Computed values

Crystal; Space group; System; expt.; Theory; Remark; Result
4H-Ge; No. 194; under +4.5% shear between [0001] and [11-20]; -; DFT (PBEsol); -; "E(ε) − E(0) 5.672 meV per atom; shear stress τ 1.769 GPa"
orthorhombic Nb2Ni; No. 65; ordered variant in Amm2; -; DFT (r2SCAN); -; theoretical electronic band gap 0.00 eV
trigonal Al4In2P5Sb; No. 156; (10-10) in-plane biaxial strain of +1%; -; N12-SX; -; theoretical E_g (direct) 1.328 eV
tetragonal B2CS; No. 122; -; -; SevenNet-0 (machine-learned potential); -; "elastic stiffness coefficient c44 133.6 GPa; ν_VRH 0.262; speed of sound (longitudinal, polycrystalline) 10.13 km s⁻¹; polycrystalline transverse sound velocity 5.753 km s⁻¹; Debye temperature from elastic constants 924.6 K"
hexagonal IN3O3Ru; No. 186; fixed RuN3O3Br cell; -; DD-RSH-CAM+SOC; -; theoretical electronic band gap 2.90 eV
tetragonal BaLi2O4Si; No. 121; -; -; DFT (PBEsol); -; effective mass of electrons 0.49 m_0
monoclinic AlCa2NbO6; No. 12; -; -; DFT (PBEsol); -; cell volume per atom 11.0 A^3/atom
SnSiP2; I-42d; -; -; PET-MAD-S 1.6 (machine-learned potential); without LO-TO splitting; highest-frequency Γ mode without LO–TO splitting 484 cm-1
hexagonal CoKO2; No. 194; -; CoKO2 (P4/nmm): volume 14.36 Å³/atom (diffraction); DFT (PBEsol); -; cell volume per atom 10.8 A^3/atom
Nb2Mo5W5; P2/c; +1% biaxial strain in the (001) plane; -; CHGNet 0.3.0 (machine-learned potential); -; cell volume per atom 16.5 A^3/atom
BeHgZn8Se6Te4; C2; -; -; PET-OMat-S (machine-learned potential); -; lowest optical phonon frequency at Γ (imaginary shown as negative) 28.81 cm-1
tetragonal Pd6ScTe; No. 123; -; -; PET-OMat-S (machine-learned potential); -; "Hill shear modulus 41.88 GPa; Hill Young's modulus E_H 113.8 GPa; elastic stiffness coefficient c11 177.8 GPa; elastic stiffness coefficient c12 114.3 GPa; elastic stiffness coefficient c13 112.5 GPa; elastic stiffness coefficient c33 172.0 GPa"
orthorhombic CaPbSn2Te4; No. 65; -; -; DFT (PBEsol); -; cell volume per atom 32.0 A^3/atom
trigonal Bi2O3; No. 159; -; Bi2O3 (phase not stated): band gap 2.8 eV (n-type); WC; -; theoretical electronic band gap 1.41 eV
monoclinic Cl4KOOs; No. 12; -; -; MVS; -; "electronic DOS in a window of about ±0.2 eV centered on the Fermi energy 0.405 states/eV per atom; spin polarization around the Fermi energy -53.08 %"
orthorhombic AuPt5; No. 65; -; -; LAK; -; "reflectivity R(λ = 589 nm) 73.55 %; index of refraction n for 589 nm light 1.925; Im(ñ) at 589 nm 4.534; index of refraction n for 193 nm light 1.733; Im(ñ) at 193 nm 1.469"
Co2ScO6; P-31m; on the lattice of Co2BiO6; -; DFT (r2SCAN); -; "average distance from each atom to its closest neighbor 1.897 Å; ⟨d⟩ from the Sc site to its 6 NNs 2.179 Å"
tetragonal Al2LaLuO6; No. 123; pressure: 6 GPa; -; TPSS; -; cell volume per atom 10.0 A^3/atom
SrPt2Zn3; Cmcm; -; -; OFR2; -; electronic DOS in a window of about ±0.4 eV centered on the Fermi energy 0.388 states/eV per atom
rhombohedral NiPtSi2Zr2; No. 160; -; -; DFT (PBEsol); doubtful; "relative permittivity ε_r (electronic contribution, averaged over directions) 18.49; static refractive index n(0) averaged over directions 4.300"
monoclinic As2CrCsS7; No. 5; -; -; DFT (r2SCAN); not the ground state; theoretical electronic band gap 1.46 eV
tetragonal ordered Sn0.625Ge0.375O; No. 99; (001) in-plane biaxial strain of -0.75%; -; r2SCAN+rVV10; -; theoretical E_g (direct) 0.977 eV
trigonal Al2B6N5P3; No. 156; -; -; hybrid DFT (HSE06); -; "theoretical E_g (direct) 1.897 eV; median photon energy hν for optical transitions 8.486 eV"
trigonal B4Ga2N5P; No. 156; fixed Al2B4N5P cell; -; DFT-LDA; -; theoretical electronic band gap 0.00 eV
rhombohedral Hf3N8Si3; No. 146; -; -; AM05; -; effective mass of electrons 1.01 m_0
tetragonal Ba2N5Zr2; No. 123; -; -; MACE-MPA-0 (machine-learned potential); -; bulk modulus K 97 GPa
tetragonal B4InPSb4; No. 82; -; -; MACE-MPA-0 (machine-learned potential); -; lowest optical phonon frequency at Γ (imaginary shown as negative) 65.44 cm-1
TaAlGe; I4mm; -; -; MS-B86bl; -; ΔH_f -0.13 eV atom⁻¹
tetragonal GeMoO4; No. 109; -; -; DFT (PBEsol); -; cell volume per atom 10.4 A^3/atom
orthorhombic HfN2VW2; No. 38; -; -; MACE-MPA-0 (machine-learned potential); without LO-TO splitting; highest-frequency Γ mode without LO–TO splitting 544 cm-1
cubic HfIr2Sc; No. 221; -; -; r2SCAN+rVV10; -; cell volume per atom 17.0 A^3/atom
monoclinic Ge7Si2Sn3; No. 8; biaxially strained by +2% in the (010) plane, cell otherwise fixed; -; DFT (r2SCAN); -; "electronic DOS in a window of about ±0.4 eV centered on the Fermi energy 0.115 states/eV per atom; E(ε) − E(0) 9.577 meV per atom; average in-plane normal stress (+ tensile, − compressive) 3.006 GPa"